Simulation summary

MnSeTe, sheet, two layers, parallel, Se over Se / r2SCAN+rVV10 / cell parameter a: 3.694 angstrom / mean nearest-neighbour distance: 2.564 angstrom / vertical height h between the lowest and highest atoms: 8.863 angstrom / center-to-center interlayer distance: 5.909 angstrom
CaMgSbI, 2D slab, two layers, turned 180°, I over Ca / HSE06+D3 / cell parameter a: 4.607 angstrom / mean nearest-neighbour distance: 2.988 angstrom / vertical height h between the lowest and highest atoms: 25.48 angstrom / center-to-center interlayer distance: 14.48 angstrom
Sr2Ag2PBi (P3m1) / DFT-PBEsol / cell parameter a: 4.631 angstrom / unit-cell edge length c: 8.364 angstrom / density: 6.744 g/cm3 / mean nearest-neighbour distance: 2.884 angstrom / mean P–neighbor distance (3 nearest neighbors): 2.676 angstrom
Sr2Pd2Ga (Fdd2) / DFT (r2SCAN) / cell parameter a: 10.30 angstrom / lattice parameter b: 15.85 angstrom / unit-cell edge length c: 5.949 angstrom / density: 6.263 g/cm3 / mean nearest-neighbour distance: 2.796 angstrom / mean Sr–neighbor distance (15 nearest neighbors): 3.505 angstrom
A15 V3Al / DFT-PBEsol / cell parameter a: 4.764 angstrom / density: 5.524 g/cm3 / mean nearest-neighbour distance: 2.452 angstrom / mean Al–neighbor distance (12 nearest neighbors): 2.663 angstrom [expt.: a = 4.83 Å (X-ray powder diffraction)]
TiNi4 (R-3m) / DFT (r2SCAN) / cell parameter a: 2.545 angstrom / unit-cell edge length c: 30.85 angstrom / density: 8.138 g/cm3 / mean nearest-neighbour distance: 2.478 angstrom / mean Ni–neighbor distance (12 nearest neighbors): 2.525 angstrom
chromium dioxide (R3m) / r2SCAN+rVV10 / cell parameter a: 2.609 angstrom / unit-cell edge length c: 14.45 angstrom / density: 4.913 g/cm3 / mean nearest-neighbour distance: 1.897 angstrom / mean Cr–neighbor distance (6 nearest neighbors): 1.897 angstrom [expt.: CrO2 (P42/mnm): density 4.9 g/cm³]
hexagonal gadolinium oxide / DFT-PBEsol / cell parameter a: 3.705 angstrom / unit-cell edge length c: 5.834 angstrom / density: 8.676 g/cm3 / mean nearest-neighbour distance: 2.299 angstrom / mean Gd–neighbor distance (7 nearest neighbors): 2.393 angstrom [expt.: Gd2O3 (body-centred cubic, Ia-3): density 7.407 g/cm³ (288 K)]
YGe2 (C2/m) / DFT (r2SCAN) / cell parameter a: 10.52 angstrom / lattice parameter b: 3.915 angstrom / unit-cell edge length c: 6.583 angstrom / density: 5.924 g/cm3 / mean nearest-neighbour distance: 2.667 angstrom / lattice parameter β (conventional cell): 104.5 degrees
KCuC2 (P42/mmc) / hybrid DFT (HSE06) / cell parameter a: 4.924 angstrom / unit-cell edge length c: 7.798 angstrom / density: 2.225 g/cm3 / mean nearest-neighbour distance: 1.881 angstrom / mean K–neighbor distance (8 nearest neighbors): 3.201 angstrom [expt.: a = 4.928 Å (4 K, time-of-flight neutron powder diffraction)]
copper germanium sulfide (Imm2) / DFT (r2SCAN) / cell parameter a: 3.749 angstrom / lattice parameter b: 11.10 angstrom / unit-cell edge length c: 5.273 angstrom / density: 4.478 g/cm3 / mean nearest-neighbour distance: 2.246 angstrom / mean S–neighbor distance (4 nearest neighbors): 2.283 angstrom [expt.: Cu2GeS3 (cubic, F-43m): density 4.45 g/cm³ (experimental, not X-ray)]
UNiP2 (P4/nmm) / DFT-PBEsol / cell parameter a: 3.695 angstrom / unit-cell edge length c: 8.959 angstrom / density: 9.736 g/cm3 / mean nearest-neighbour distance: 2.502 angstrom / mean Ni–neighbor distance (4 nearest neighbors): 2.301 angstrom
Ba2PtCu (R3m) / DFT (r2SCAN) / cell parameter a: 4.497 angstrom / unit-cell edge length c: 25.34 angstrom / density: 5.986 g/cm3 / mean nearest-neighbour distance: 2.940 angstrom / mean Cu–neighbor distance (3 nearest neighbors): 2.596 angstrom
wolframite-type indium vanadate (P2/c) / DFT (r2SCAN) / cell parameter a: 4.745 angstrom / lattice parameter b: 5.635 angstrom / unit-cell edge length c: 4.953 angstrom / density: 5.766 g/cm3 / mean nearest-neighbour distance: 1.839 angstrom / lattice parameter β (conventional cell): 92.21 degrees [expt.: InVO4 (phase not stated): density 4.61 g/cm³ (crystalline phase)]
MoRh2Al3 (P4/mmm) / DFT (r2SCAN) / cell parameter a: 2.952 angstrom / unit-cell edge length c: 9.525 angstrom / density: 7.655 g/cm3 / mean nearest-neighbour distance: 2.594 angstrom / mean Rh–neighbor distance (8 nearest neighbors): 2.569 angstrom
nickel(II) telluride, 2D slab, two layers, turned 180°, Te over a deeper Te / r2SCAN+D3(BJ) / cell parameter a: 3.791 angstrom / mean nearest-neighbour distance: 2.467 angstrom / vertical height h between the lowest and highest atoms: 10.03 angstrom / center-to-center interlayer distance: 6.487 angstrom